First-principles data

Compound  Symmetry  System  Functional  Remark  Result  expt.
tetragonal Tl2TeBr6  #128  -  r2SCAN+D3  D3 may have made this false  mean atomic volume 34 Å3/atom  volume = 33.10 Å³/atom (diffraction)
Er2CdS4 spinel  -  based on the r2SCAN crystal structure  HSE06 hybrid DFT  4f levels left out  calculated smallest direct gap 2.10 eV  band gap = 1.8 eV (spinel)
Te-I  -  -  vdW-DF2  -  mean atomic volume 41 Å3/atom  volume = 33.99 Å³/atom (diffraction)
orthorhombic BiCu3O2(SeO3)2Cl  #59  r2SCAN+U+rVV10 relaxed structure  HSE06 hybrid DFT  on the structure from r²SCAN+U+rVV10, of the electrons alone, at long wavelengths  refractive index 2.00; birefringence Δn 0.0876  -